crystal  symmetry  system  lab value  functional  remark  result
Mo4S4Se3Te  P3m1, #156  -  -  DFT (LDA)  doubtful: it includes the strain energy of another functional's geometry  ΔH_f -0.82 eV/atom
InBPAs  R3m, #160  -  -  B3PW91  doubtful: the step to a band edge, which was taken from another method's bands, may not hold here  calculated VBM–CBM gap 1.18 eV
GeSi4C5  P3m1  on the lattice of SnSi4C5  -  DFT-PBEsol  -  conduction-band effective mass 0.37 mₑ
Sr2RuNbO6  P4/mmm, #123  uniaxially strained by +1% along [110]  -  PW91  -  electronic DOS in a window of about ±0.2 eV centered on the Fermi energy 0.238 states/eV per atom; largest atomic spin magnetic moment 0.876 μ_B
Ag2InGaTe4  Ama2  -  -  DFT-PBE  -  cell volume per atom 33.6 A^3/atom
GeC3  Pmm2  -  -  PBE+D3(BJ)  -  cell volume per atom 11.7 A^3/atom
Mo4Se5Te3  P3m1, #156  -  -  DFT-PBE  doubtful: the gap is so narrow that the bands may be inverted  conduction-band effective mass 0.62 mₑ
MnPS3  C2/m  -  ordered moment = 4.43 μB (for Mn, by neutron diffraction)  rev-vdW-DF2  -  largest atomic spin magnetic moment 4.156 μ_B
B1 ZnO  -  -0.5% equibiaxial strain in (001)  unstrained ZnO (wurtzite, P63mc): band gap = 3.37 eV (bulk)  GW (G0W0 from PBE)  -  calculated lowest direct bandgap 3.403 eV
VSnS3Se  P3m1  -1.2% uniaxial strain along [1-100]  -  PBE+D3(BJ)  -  cell volume per atom 20.5 A^3/atom
MgPbS2  P-4m2  -  -  DFT-PBEsol  -  calculated VBM–CBM gap 0.88 eV
CaLa2HfZn4  R-3m  +1% uniaxial strain along [0001]  -  DFT-PBEsol  -  cell parameter a 5.016 Å; c 25.03 Å; theoretical density 6.922 g/cm3; mean nearest-neighbour distance 2.982 Å; shortest Ca nearest-neighbour distance 3.172 Å; maximum distance from Ca to its first-shell neighbors 3.563 Å
KH  Fm-3m, #225  -  -  GW (G0W0 from PBE)  -  calculated lowest direct bandgap 6.108 eV
Eu2PtNi4B3  P4/mbm, #127  -  -  PBE+U  -  cell volume per atom 15.4 A^3/atom
Ga2AlBN4  Pm, #6  -  -  DFT-r2SCAN  -  conduction-band effective mass 0.35 mₑ
RbKSn2O3  R-3m, #166  +1% biaxial (0001) strain at constant perpendicular cell length  -  HSE06@PBE  -  calculated lowest direct bandgap 1.681 eV
Ag2In3  C2/m, #12  external pressure of 1 GPa  -  DFT-PBEsol  -  cell volume per atom 20.8 A^3/atom
ZrSi2O6  C222, #21  external pressure of 4 GPa  -  DFT-PBEsol  -  cell volume per atom 16.5 A^3/atom
CuGaSeTe  I212121  -  -  PET-OMat-S (machine-learned potential)  -  cell volume per atom 25.4 A^3/atom
Fe4HgPb  P-6m2, #187  at the lattice parameters of Ru4HgPb  -  DFT-PBEsol  -  mean nearest-neighbour distance 2.626 Å; mean first-shell distance ⟨R⟩ for the Fe site 2.804 Å
InPS4  I-4, #82  -  -  DFT-PBE  without LO-TO splitting  top zone-centre optical mode 525 cm-1
Ca3NAs  Pnma  +1% biaxial strain in the (010) plane  unstrained Ca3NAs (Pnma): volume = 21.59 Å³/atom (diffraction)  DFT-PBEsol  -  cell volume per atom 21.2 A^3/atom
3R-WSe2  R3m, #160  -  WSe2 (P63/mmc): density = 9.32 g/cm³  rev-vdW-DF2  -  theoretical density 9.158 g/cm3; mean nearest-neighbour distance 2.546 Å; cell parameter a 3.306 Å; c 19.64 Å; ⟨d⟩ from the Se site to its 3 NNs 2.546 Å
Sb2S3  -  sheet  -  DFT (LDA)  -  m_h* (harmonic average over directions) 1.853 mₑ
SrNiO2  Cmcm, #63  ISPIN = 1  SrNiO2 (Cmcm): volume = 14.34 Å³/atom (diffraction)  DFT-PBE  -  cell volume per atom 14.5 A^3/atom
TiC  P63mc  -  TiC (cubic, Fm-3m): density = 4.92 g/cm³ (theoretical)  DFT (LDA)  -  theoretical density 4.420 g/cm3; mean nearest-neighbour distance 2.008 Å; cell parameter a 3.502 Å; c 8.472 Å; ⟨d⟩ from the Ti site to its 4 NNs 2.053 Å
Hf2ZrMoN4  P4mm, #99  external pressure of 2 GPa  -  DFT-PBEsol  -  electronic DOS in a window of about ±0.2 eV centered on the Fermi energy 0.450 states/eV per atom
ZnGeN2  R3m, #160  -  -  DFT-PBEsol  -  wavenumber of the lowest-lying optical phonon at the Brillouin zone centre (negative if imaginary) 119.6 cm-1
LiAgF2  Cm  -2.4% uniaxial strain along [100], other dimensions held  -  DFT-PBEsol  -  conduction-band effective mass 0.74 mₑ
CdFe2O4  I41/amd, #141  +2% biaxial (001) strain at constant perpendicular cell length  -  DFT-PBEsol  -  net magnetization 0.00 μ_B/atom
Pb2HfZrO6  I4mm  -  -  DFT-r2SCAN  -  cell volume per atom 14.4 A^3/atom
Al2TiO5  Cmc21, #36  -  Al2TiO5 (Cmcm): density = 3.68 g/cm³  DFT-PBEsol  -  cell parameter a 3.633 Å; cell length b 9.451 Å; c 9.534 Å; theoretical density 3.689 g/cm3; mean nearest-neighbour distance 1.852 Å; shortest Ti nearest-neighbour distance 1.817 Å